Task: estimate the r²SCAN+rVV10 result for tetragonal RbNaBa5Sc4Sn4 (No. 107) (remark: the magnetic order is undecided).
Answer: net magnetization 0.0 μ_B/atom

Task: estimate the HSE06 result for tetragonal RbNaCa2Re2O10 (No. 129).
Answer: theoretical smallest valence-to-conduction band separation at the same k-point 3.29 eV

Q: What does r2SCAN give for the (001) face of tetragonal LiThNH2 (No. 123)?
A: The surface formation energy is 0.6 J/m2.

Task: estimate the r²SCAN+rVV10 result for trigonal YHgIO6 (No. 149).
Answer: net magnetization 0.0 μ_B/atom

Task: estimate the r2SCAN result for monoclinic CuInMo2O8 (No. 15).
Answer: cell volume per atom 11 Å3/atom
Experiment gives it a volume of 11.46 Å³/atom (diffraction).

Task: estimate the r²SCAN+U+rVV10 result for monoclinic TaVO5 (No. 14).
Answer: ΔH_f -2.7 eV/atom

Task: estimate the r2SCAN result for a neutral selenium vacancy defect in tetragonal Sr4SiSe2 (No. 122).
Answer: vacancy-induced change in total magnetic moment 0.00 μ_B

Task: estimate the DD-RSH-CAM with spin-orbit coupling result for cubic Cs2BaMgH6 (No. 225).
Answer: theoretical difference between the lowest direct and fundamental band gaps (E_dir − E_g) in DD-RSH-CAM 0.61 eV

Q: What does r2SCAN give for rhombohedral Ba6MnNb4O18 (No. 166)?
A: The shear elastic modulus is 68 GPa and the elastic modulus (E) is 174 GPa.

Q: What does r2SCAN give for monoclinic Sr3ThHf2N6 (No. 12)?
A: The density ρ is 8.32 g cm⁻³ and the crystal binding energy relative to isolated atoms is 5.93 eV/atom.

Q: What does r2SCAN give for orthorhombic Be4BPS4 (No. 31)?
A: The shear elastic modulus is 83 GPa and the elastic modulus (E) is 198 GPa.

Task: estimate the r2SCAN result for the (101) face of tetragonal Mg6Zn5Ga2Sb2O18F2 (No. 82) (remark: may be polar).
Answer: surface formation energy 1.6 J/m2

Task: estimate the r2SCAN result for the (001) face of orthorhombic CsLuF4 (No. 51).
Answer: surface formation energy 0.2 J/m2

Task: estimate the HSE06 result for CdCON2H4Cl2 (P-1).
Answer: theoretical band gap 5.3 eV

Task: estimate the r²SCANh result for monoclinic Mg24IrMo6ReN32 (No. 8).
Answer: cell volume per atom 13 Å3/atom

Task: estimate the HSE06 result for tetragonal KSrHfTaN4 (No. 129).
Answer: theoretical smallest valence-to-conduction band separation at the same k-point 1.73 eV